DFT results

La2FeAlO6 (space group P4/mmm)
functional: MACE-MPA-0 (machine-learned potential)
remark: without LO-TO splitting
top optical phonon: 592 cm⁻¹

AlBN2 (space group P3m1), at 8 GPa
functional: DFT-PBEsol
remark: without LO-TO splitting
top optical phonon: 1048 cm⁻¹

TaLaO4 (space group P-4m2), on the lattice of YTaO4
functional: DFT-PBEsol
remark: without LO-TO splitting
top optical phonon: 752 cm⁻¹
experiment: unstrained TaLaO4 (P21/c): highest zone-centre phonon = 832 cm⁻¹ (polycrystal, 97.5% dense, infrared reflectivity fit)

K5LiF6 (space group P-3m1)
functional: SevenNet-0 (machine-learned potential)
remark: without LO-TO splitting
top optical phonon: 395 cm⁻¹

Hf2N2S (space group P6_3/mmc)
functional: PET-OMAD-S (machine-learned potential)
remark: without LO-TO splitting
top optical phonon: 618 cm⁻¹

Al4PAs2Sb (space group R3m), +0.5% uniaxial strain along [0001]
functional: GFN1-xTB (tight binding)
remark: without LO-TO splitting
top optical phonon: 410 cm⁻¹

Ga2InScO6 (space group P3m1), at 2 GPa
functional: DFT-PBEsol
remark: without LO-TO splitting
top optical phonon: 721 cm⁻¹

Al3P2As (space group P3m1), +1.5% biaxial strain in the (10-10) plane
functional: DFT-PBEsol
remark: without LO-TO splitting
top optical phonon: 421 cm⁻¹

Si4GeSn3 (space group Cm)
functional: PET-MAD-S 1.6 (machine-learned potential)
remark: without LO-TO splitting
top optical phonon: 419 cm⁻¹

InTe (space group Fm-3m), at 6 GPa
functional: DFT-r2SCAN
remark: without LO-TO splitting
top optical phonon: 111 cm⁻¹

TaV3C4 (space group Cmmm)
functional: PET-OMAD-S (machine-learned potential)
remark: without LO-TO splitting
top optical phonon: 770 cm⁻¹

BiNb (space group I4_1md), -0.8% biaxial strain in the (001) plane
functional: DFT (LDA)
remark: without LO-TO splitting
top optical phonon: 217 cm⁻¹

Ga2TeS (space group R-3m)
functional: MACE-MPA-0 (machine-learned potential)
remark: without LO-TO splitting
top optical phonon: 153 cm⁻¹

Sb2S3 (space group R-3m)
functional: PBE+D3
remark: without LO-TO splitting
top optical phonon: 286 cm⁻¹

RuTe2 (space group Pa-3), +3% biaxial strain in the (001) plane
functional: PET-OMat-S (machine-learned potential)
remark: without LO-TO splitting
top optical phonon: 210 cm⁻¹
experiment: unstrained RuTe2 (Pa-3): highest zone-centre phonon = 247 cm⁻¹ (single crystal, 80 K, far-infrared reflectance peak)

SnCd2MgO4 (space group P3m1)
functional: SevenNet-0 (machine-learned potential)
remark: without LO-TO splitting
top optical phonon: 503 cm⁻¹

Ge-IV
functional: SevenNet-0 (machine-learned potential)
remark: without LO-TO splitting
top optical phonon: 183 cm⁻¹
experiment: Ge (diamond, Fd-3m): highest zone-centre phonon = 300.6 cm⁻¹ (Raman)

CoNiTe2 (space group R-3m)
functional: PET-OMat-S (machine-learned potential)
remark: without LO-TO splitting
top optical phonon: 149 cm⁻¹

SiPdGe (space group P31m)
functional: PET-OMAD-S (machine-learned potential)
remark: without LO-TO splitting
top optical phonon: 333 cm⁻¹

Fe3TeO6 (space group R3)
functional: PET-OMat-S (machine-learned potential)
remark: without LO-TO splitting
top optical phonon: 608 cm⁻¹

CuPt2Mo2 (space group I4mm)
functional: SevenNet-0 (machine-learned potential)
remark: without LO-TO splitting
top optical phonon: 233 cm⁻¹

Sr2RuNbO6 (space group P4/mmm)
functional: MACE-MPA-0 (machine-learned potential)
remark: without LO-TO splitting
top optical phonon: 586 cm⁻¹

Sn3GeS4 (space group Cm)
functional: DFT (LDA)
remark: without LO-TO splitting
top optical phonon: 284 cm⁻¹

NbSSe, 2D sheet, -0.75% biaxial strain in its plane
functional: GFN1-xTB (tight binding)
remark: without LO-TO splitting
top optical phonon: 334 cm⁻¹

ZrS2, 2D sheet, -1.5% biaxial strain in its plane
functional: DFT-PBEsol
remark: without LO-TO splitting
top optical phonon: 354 cm⁻¹

TiHfCl8 (space group P2)
functional: PET-MAD-S 1.6+D3(BJ) (machine-learned potential)
remark: without LO-TO splitting
top optical phonon: 449 cm⁻¹

ZnHgSTe (space group R3m)
functional: Stillinger-Weber (force field)
remark: without LO-TO splitting
top optical phonon: 406 cm⁻¹

Al2InScO6 (space group R3), +1% biaxial strain in the (11-20) plane
functional: MACE-MPA-0 (machine-learned potential)
remark: without LO-TO splitting
top optical phonon: 656 cm⁻¹

TiMoS4 (space group P-6m2)
functional: PBE+D3(BJ)
remark: without LO-TO splitting
top optical phonon: 446 cm⁻¹

NbRb3O8 (space group I-42m), on the lattice of K3NbO8
functional: DFT-PBEsol
remark: without LO-TO splitting
top optical phonon: 922 cm⁻¹
experiment: unstrained NbRb3O8 (I-42m): highest zone-centre phonon = 838 cm⁻¹ (powder, Raman)

AlScCu2O4 (space group C2/m)
functional: DFT-PBE
remark: without LO-TO splitting
top optical phonon: 694 cm⁻¹

InSn (space group C2/m)
functional: revPBE
remark: without LO-TO splitting
top optical phonon: 93 cm⁻¹